DFT results

Ba3PbHf2O9 (No. 123); MACE-MPA-0 (machine-learned potential); volume 15 Å³/atom
hexagonal-diamond Ge (P63/mmc), +0.75% biaxial strain in the (0001) plane; GGA-PBEsol; energy relative to the unstrained cell 1.176 meV/atom; mean in-plane stress, positive in tension 1.131 GPa
Mo7Ag (No. 12); PET-OMat-S (machine-learned potential); bulk modulus 225 GPa
BaSrMgReO6 (No. 216); r²SCAN; magnetic moment 0.1 μB/atom
ZrGa3 (Pm-3m); PET-OMAD-S (machine-learned potential); lowest optical phonon at the zone centre (negative if imaginary) 107.2 cm⁻¹
HgZnTe2 (No. 156); SevenNet-0 (machine-learned potential); formation energy -0.3 eV/atom
magnesium selenate (No. 63), +1.5% biaxial strain in the (001) plane; PBEsol+D3(BJ); computed smallest direct gap 2.416 eV
CsAu (Pm-3m); r²SCAN; electron effective mass 0.22 m_e
GeZrTi2O8 (No. 119), on the lattice of HfZrTi2O8; GGA-PBEsol; hole mass (harmonic mean over directions) 2.102 m_e
Hf2SnO6 (No. 164), at 10 GPa; B3LYP; computed smallest direct gap 5.203 eV
CoTi (No. 221), on the lattice of CoAl; SevenNet-0 (machine-learned potential) (remark: without LO-TO splitting); highest zone-center phonon 179 cm-1
HfSSe (P3m1); PET-OMAD-S+D3(BJ) (machine-learned potential); lowest optical phonon at the zone centre (negative if imaginary) 113.2 cm⁻¹
Cs2Rb4Mn2O5 (C2/m); PBE+U; volume 26 Å³/atom
SnSi2 (Imma), at 3 GPa; PW91; density of states within about 0.2 eV of the Fermi level 0.142 states/eV per atom
cubic PZO, on the lattice of BaZrO3; GGA-PBE (remark: without LO-TO splitting); highest zone-center phonon 476 cm-1
IrPdNi6Si8 (No. 6); MACE-MPA-0 (machine-learned potential); bulk modulus 162 GPa
Ni3Pd (No. 164); GGA-PBE; density of states within about 0.4 eV of the Fermi level 1.612 states/eV per atom; spin polarisation near the Fermi level -67.27 %; largest spin moment on one atom 0.832 μB
Co2PtCu4 (No. 160), -1.2% biaxial strain in the (0001) plane; GGA-PBEsol; strain normal to the (0001) plane 0.889 %
HfMoSi (No. 62); TPSS (remark: doubtful: it includes the strain energy of another functional's geometry); formation energy -0.7 eV/atom
MgZnF4 (No. 65), +1.6% uniaxial strain along [010], other dimensions held; PET-MAD-S 1.6 (machine-learned potential) (remark: without LO-TO splitting); highest zone-center phonon 510 cm-1
sodium aluminum hydride (No. 137); AM05; volume 14 Å³/atom [measured: NaAlH4 (I41/a): volume 11.92 Å³/atom (diffraction)]
BaHfSi3O9 (P-6c2), +1.6% biaxial strain in the (0001) plane, other dimensions held; r²SCAN (remark: doubtful); hole mass (harmonic mean over directions) 2.467 m_e
InS (Pnnm), +3% shear strain between [100] and [001]; GGA-PBEsol; energy relative to the unstrained cell 1.327 meV/atom; shear stress 0.627 GPa
Al6P5As (P3m1), at 3 GPa; LDA (VWN); computed smallest direct gap 2.091 eV
PdNiGe2 (No. 31); GGA-PBE; volume 15 Å³/atom
AlB5N6 (No. 189), +4.5% biaxial strain in the (0001) plane; PET-OMAD-S+D3(BJ) (machine-learned potential); volume 10 Å³/atom
SnSi6C7 (No. 160); PET-OMAD-S (machine-learned potential); formation energy 0.0 eV/atom
willemite-II silicon nitride (No. 220); HSE06@PBE; computed band gap 5.6 eV [measured: Si3N4 (amorphous): band gap 5.0 eV (298 K)]
CoPdNi2 (No. 25), +2.4% biaxial strain in the (010) plane, other dimensions held; GGA-PBE; density of states within about 0.2 eV of the Fermi level 1.465 states/eV per atom; mean Fermi velocity 2.030 10⁵ m/s; spin polarisation near the Fermi level -79.68 %; largest spin moment on one atom 1.850 μB
CSi3 (No. 156); PET-OMAD-S (machine-learned potential); lowest optical phonon at the zone centre (negative if imaginary) 169.9 cm⁻¹
ZrTiSi2 (No. 47); PET-OMat-S (machine-learned potential); lowest optical phonon at the zone centre (negative if imaginary) -79.16 cm⁻¹
Mo6NiS8 (No. 148); GGA-PBEsol (remark: doubtful); density of states within about 0.4 eV of the Fermi level 0.674 states/eV per atom; spin polarisation near the Fermi level -15.72 %